Simulation summary

Mg2GeO4 (space group Imma) by SevenNet-l3i5 (machine-learned potential) → bulk modulus K 140 GPa [observed: Mg2GeO4 (Pnma): bulk modulus 124.6 GPa (powder, synchrotron XRD in a diamond-anvil cell)]
MgSnAsSb (space group R3m) by PET-OMat-S (machine-learned potential) → bulk modulus K 35 GPa